Computed values

| Compound | Space group | System | observed | Method | Remark | Result |
|---|---|---|---|---|---|---|
| tetragonal lithium metaborate | - | - | LiBO2 (P21/c): optical gap 7.56 eV (vacuum-UV transmission cutoff) | LDA | - | calculated widest gap near the Fermi level 7.019 eV; calculated gap between filled and empty levels 7.019 eV |
| antimony selenide iodide | Pnma, orthorhombic | - | optical gap 1.63 eV (optical absorption) | HSE06@PBE | - | calculated widest gap near the Fermi level 2.042 eV; calculated gap between filled and empty levels 2.042 eV |
| SnGeSeTe | R3m, rhombohedral | - | - | PBEsol | - | calculated widest gap near the Fermi level 0.213 eV; calculated gap between filled and empty levels 0.213 eV |
| InGa2Al3N6 | P3m1, trigonal | - | - | PBE+D3(BJ) | - | calculated widest gap near the Fermi level 1.071 eV; calculated gap between filled and empty levels 1.071 eV |
| Mg2SnSiO6 | R3, rhombohedral | aluminum replacing silicon, 1/7 substitution | - | HSE06 | - | calculated widest gap near the Fermi level 5.019 eV; calculated gap between filled and empty levels 0.382 eV; net spin moment of the cell 1 μB; largest spin moment on one atom 0.089 μB |
| SrF2 | Pnma | - | - | AM05 | - | calculated widest gap near the Fermi level 7.287 eV; calculated gap between filled and empty levels 7.287 eV |
| WMoSeSTe2 | P3m1, trigonal | chlorine replacing selenium, 1/4 substitution | - | LDA | - | calculated widest gap near the Fermi level 0.336 eV; calculated gap between filled and empty levels 0.000 eV |
| β-trisilicon tetranitride | - | carbon replacing nitrogen (site 1 of 2), x_C = 3.12% | undoped Si3N4 (amorphous): band gap 5.0 eV (298 K) | PBE+D3(BJ) | - | calculated widest gap near the Fermi level 2.665 eV; calculated gap between filled and empty levels 1.205 eV |
| cobaltous carbonate | R-3c, rhombohedral | cadmium replacing cobalt, 1/8 substitution | - | PBEsol | not the ground state; doubtful | calculated widest gap near the Fermi level 0.857 eV |
| cubic calcium difluoride | - | silicon replacing calcium, 1/8 substitution | undoped CaF2 (Fm-3m): optical gap 11.11 eV (single crystal, synchrotron normal-incidence reflectance) | r2SCAN | doubtful: the cell isn't fully relaxed | calculated widest gap near the Fermi level 4.835 eV; calculated gap between filled and empty levels 4.835 eV |
| ScYSi2O7 | C2, monoclinic | - | - | AM05 | - | calculated widest gap near the Fermi level 4.699 eV; calculated gap between filled and empty levels 4.699 eV |
| Sc2GaN3 | P-3m1, trigonal | - | - | mBJ | - | calculated widest gap near the Fermi level 1.795 eV; calculated gap between filled and empty levels 1.795 eV |
| indium monophosphide | I-4m2, tetragonal | at a (001) biaxial strain of +2% | unstrained InP (sphalerite, F-43m): band gap 1.3 eV | PBEsol | - | calculated widest gap near the Fermi level 0.358 eV; calculated gap between filled and empty levels 0.358 eV |
| Tl3SbS3 | R3m, rhombohedral | neutral thallium vacancy, supercell size: 28 atoms | undoped Tl3SbS3 (R3m): band gap 1.78 eV (optical spectroscopy) | r2SCAN | - | calculated widest gap near the Fermi level 1.861 eV; calculated gap between filled and empty levels 0.000 eV |
| YBi2O4Cl | P4/mmm, tetragonal | cadmium replacing bismuth, x_Cd = 25% | YBi2O4Cl (P4/mmm): optical gap 2.5 eV (from a Tauc plot that assumes an indirect gap, at an unstated temperature, by diffuse reflectance, on a powder) | PBEsol | - | calculated widest gap near the Fermi level 1.461 eV; calculated gap between filled and empty levels 0.000 eV |
| TiPN3 | Amm2, orthorhombic | neutral nitrogen vacancy (next to 1 P), supercell size: 30 atoms | - | LDA | - | calculated widest gap near the Fermi level 0.655 eV; calculated gap between filled and empty levels 0.000 eV |
| Al3As2Sb | Imm2, orthorhombic | neutral antimony-on-arsenic antisite, supercell size: 30 atoms | - | PBE0@PBE | - | calculated widest gap near the Fermi level 2.279 eV; calculated gap between filled and empty levels 2.279 eV |
| Ge3Si7 | R3m, rhombohedral | neutral silicon-on-germanium antisite (next to 4 Ge), supercell size: 40 atoms | Si0.70Ge0.30 (alloy, amorphous): optical gap 1.5 eV (film, hydrogenated amorphous alloy) | HSE03 | - | calculated widest gap near the Fermi level 0.841 eV; calculated gap between filled and empty levels 0.841 eV |
| defect chalcopyrite cadmium aluminum sulfide | I-4, tetragonal | gold replacing cadmium, 1/5 substitution | CdAl2S4 (I-4): optical gap 3.94 eV (assuming a direct transition, at 85 K, from optical transmittance and reflectance, on a single crystal) | r2SCAN | - | calculated widest gap near the Fermi level 2.403 eV; calculated gap between filled and empty levels 0.363 eV |
| In3GaSe3S | P3m1, trigonal | iodine replacing selenium (site 2 of 3), 1/12 substitution | - | PBE+D3 | - | calculated widest gap near the Fermi level 0.337 eV; calculated gap between filled and empty levels 0.000 eV |
| InGa4AlN6 | P3m1, trigonal | neutral nitrogen vacancy (site 5 of 6), supercell size: 36 atoms | - | LDA | - | calculated widest gap near the Fermi level 0.866 eV; calculated gap between filled and empty levels 0.000 eV |
| Sc2In2AlGaN6 | Pmm2, orthorhombic | cadmium replacing indium (site 2 of 2), 1/4 substitution | - | PBE | doubtful | calculated widest gap near the Fermi level 1.241 eV |
| SnGeSiN4 | Pm | Al substituting for Si (site 2 of 2), 1 in 4 | - | PBEsol | doubtful | calculated widest gap near the Fermi level 1.683 eV |
| W3MoSSe7 | P3m1, trigonal | neutral selenium vacancy (site 2 of 7), supercell size: 36 atoms | - | PBE0@PBE | - | calculated widest gap near the Fermi level 1.698 eV; calculated gap between filled and empty levels 1.698 eV |
| Mo2S3Se | Cm, monoclinic | - | Mo2S3Se (alloy, P63/mmc): optical gap 1.79 eV (1 layer, photoluminescence) | TPSS | - | calculated widest gap near the Fermi level 0.724 eV; calculated gap between filled and empty levels 0.724 eV |
| SnSi4Ge5 | Imm2, orthorhombic | neutral tin-on-silicon antisite (site 1 of 4), supercell size: 30 atoms | - | HSE06 | - | calculated widest gap near the Fermi level 0.600 eV; calculated gap between filled and empty levels 0.600 eV |
| zinc gallium oxide spinel | - | neutral oxygen vacancy, supercell size: 28 atoms | - | HSE06@PBE | - | calculated widest gap near the Fermi level 2.068 eV; calculated gap between filled and empty levels 2.068 eV |
| In2ScGaO6 | R3, rhombohedral | mercury replacing indium (site 2 of 2), 1/8 substitution | - | HSE06+D3(BJ) | - | calculated widest gap near the Fermi level 2.861 eV; calculated gap between filled and empty levels 0.000 eV; net spin moment of the cell 1 μB; largest spin moment on one atom 0.151 μB |
| wurtzite SiGe | P63mc, hexagonal | antimony replacing silicon, 1/18 substitution | Si0.5Ge0.5 (alloy, amorphous): optical gap 1.45 eV (film, hydrogenated a-Si,Ge:H, about 50 at.% Ge, glow discharge, Tauc plot) | r2SCAN | - | calculated widest gap near the Fermi level 0.529 eV; calculated gap between filled and empty levels 0.000 eV |
| Ge3Si3N8 | R3, rhombohedral | neutral native silicon interstitial, supercell size: 28 atoms | - | PBEsol | - | calculated widest gap near the Fermi level 1.623 eV; calculated gap between filled and empty levels 1.623 eV |
| Cd4Zn4Se3Te5 | Pm, monoclinic | gallium replacing cadmium (site 4 of 4), x_Ga = 25% | - | r2SCAN | - | calculated widest gap near the Fermi level 0.271 eV; calculated gap between filled and empty levels 0.000 eV |
| ScInAl4N6 | Cm | - | - | PBEsol | - | calculated widest gap near the Fermi level 2.678 eV; calculated gap between filled and empty levels 2.678 eV |